Simulation summary

r2SCAN meta-GGA gives Ta2V4FeIr in Pm a ΔH_f of -0.24 eV per atom.
r2SCAN+SOC gives a nitrogen substitutional on carbon (next to 2 Hf, 1 Mo and 3 Zr) in HfZr2MoC4 in P-1 (1 in 16) (remark: doubtful: it includes the strain energy of another functional's geometry) a ΔE_sub of -1.85 eV.
HSE06+D3(BJ) predicts that 1T'-TaTe2 has a N(E) within ~0.4 eV of E_F of 0.265 states/eV per atom.
r2SCAN+rVV10 gives Nb2ReWSe8 in Cm (remark: doubtful: it includes the strain energy of another functional's geometry) an enthalpy of mixing ΔH_mix from the Pm end members NbReSe4 and NbWSe4 of -4.240 meV per atom.
r2SCAN meta-GGA gives Zn substituting for Cd in Pb3CdSeTe3 in Pmmm (1 in 4) a lattice parameter along the a axis of 4.439 angstrom, a lattice parameter b of 6.381 angstrom, a unit cell dimension c of 8.928 angstrom, an average of the 6 shortest interatomic distances from the doping site of 2.963 angstrom and a ΔV/V (per-atom volumes) of -0.558 %.
DFT (PBEsol) gives a (11-20) slab of Hf4C2SbAs in P-6m2 (5.1 Å film) a surface energy per unit area of 2.22 J m-2.
When undoped InS (Pnnm) is measured, the band gap is 1.9 eV (single crystal, 300 K, optical measurements). HSE06 hybrid DFT predicts that a tellurium substitutional on indium in InS in Pnnm (6.25% Te) has a calculated widest gap in the density of states around E_F of 1.535 eV and a calculated energy gap between occupied and unoccupied states of 0.000 eV.
HSE06 hybrid DFT gives a (110) slab of fluorite PaO2 (9.5 Å film) (remark: doubtful: it includes the strain energy of another functional's geometry) a surface energy per unit area of 1.39 J m-2.
SOGGA11 predicts that Sr9Al8SnSi18 in C2/m (close pair) has a N(E) within ~0.4 eV of E_F of 0.221 states/eV per atom.
MVS gives V2MoAl in P42/mmc a N(E) within ~0.4 eV of E_F of 1.138 states/eV per atom.
DFT-LDA predicts that a (010) slab of Pb3S2Se in C2/c (19.0 Å film) (remark: doubtful: it includes the strain energy of another functional's geometry) has a surface energy per unit area of 0.63 J m-2.
DFT (PBEsol) predicts that La2VAsO8 in I-4m2 has a median energy of optical transitions of 8.226 eV.
MACE-MPA-0 (machine-learned potential) predicts that a neutral indium interstitial in In4Ga2AlP7 in Cm (42-atom cell, from the pure elements) has a ΔE_f of 2.77 eV.
MS0 gives a neutral Ti vacancy in WTi2SnS8 in C2/m (36-atom cell, from the pure elements) (remark: doubtful: it includes the strain energy of another functional's geometry) a ΔE_f of 5.96 eV.
BEEF-vdW gives a free-standing 2D crystal of UB2O6 an E_vac − E_CBM of 5.86 eV.
r2SCAN meta-GGA predicts that F substituting for O (2-fold site) in LiNbO3 in Pm (1 in 18) (remark: doubtful) has a total spin magnetic moment of the cell of 0.444 μ_B and a maximum spin magnetic moment on a single atom of 0.072 μ_B.
r2SCAN meta-GGA predicts that TiMo5Al2 in R-3m has a lattice parameter along the a axis of 4.432 angstrom and a unit cell dimension c of 21.69 angstrom.
HSE06 hybrid DFT gives a (11-20) slab of SrCaAg2As2 in P-3m1 (11.1 Å film) an IP of 4.00 eV.
HSE06 hybrid DFT predicts that the neutral silver vacancy (site 3 of 3) in Ag3Al5 in P4mm (32-atom cell) has a N(E) within ~0.4 eV of E_F of 0.260 states/eV per atom.
DFT (PBEsol) predicts that a niobium substitutional on tantalum in TaNi3 in Pm-3n (1 in 8) has a ΔE_sub of 0.21 eV.
HSE06 hybrid DFT gives a (010) slab of Ti3Ir2NiInAl2 in Amm2 (18.7 Å film) a N(E) within ~0.2 eV of E_F of 0.347 states/eV per atom.
TM gives InAl4P4As in Imm2 a calculated widest gap in the density of states around E_F of 1.292 eV and a calculated energy gap between occupied and unoccupied states of 1.292 eV.
HSE06 hybrid DFT predicts that a (10-10) slab of Ti2Co3Si in P63/mmc (8.3 Å film) has a calculated E_gap of 0.00 eV.
PBEsol+SOC predicts that a (11-20) slab of BaPdAs in P-6m2 (8.6 Å film) has a N(E) within ~0.2 eV of E_F of 0.779 states/eV per atom.
HSE06 hybrid DFT gives the (010) surface of CsRbTlSb in Imm2 (9.3 Å film) a mean nearest-neighbour (NN) spacing of 3.363 angstrom, a slab thickness between the outermost nuclei of 7.988 angstrom and a min. internuclear distance of 2.969 angstrom.
GAM gives a cobalt substitutional on copper in YCuSnS3 in Ama2 (1 in 6) (remark: doubtful) a calculated widest gap in the density of states around E_F of 0.284 eV.
r2SCAN meta-GGA gives a neutral hydrogen interstitial defect in AgPbSeF in P4/nmm (32-atom cell) a maximum atomic displacement in the host lattice of 0.519 angstrom.
optPBE-vdW predicts that the neutral tellurium vacancy in In2Ga2Se3Te in Cm (48-atom cell, from the pure elements) (remark: doubtful: it includes the strain energy of another functional's geometry) has a ΔE_f of 1.60 eV.
DFT (PBEsol) predicts that a neutral rhodium antisite on the niobium site (site 1 of 3) in Nb7Rh in R-3m (32-atom cell, Nb-rich) has a ΔE_f of 0.80 eV.
r2SCAN meta-GGA predicts that the (11-20) surface of InBP2 in P3m1 (3.6 Å film) has an E_vac − E_CBM of 4.20 eV.
r2SCAN meta-GGA gives a film, in (110) orientation, of Y2CuGa (about 7 Å thick, with In for the outermost Ga) an E_vac − E_F of 3.91 eV.
HSE06+D3(BJ) gives an arsenic substitutional on selenium (site 2 of 4) in HfZrSn2Se8 in P-3m1 (1 in 24) a calculated energy gap between occupied and unoccupied states of 0.000 eV.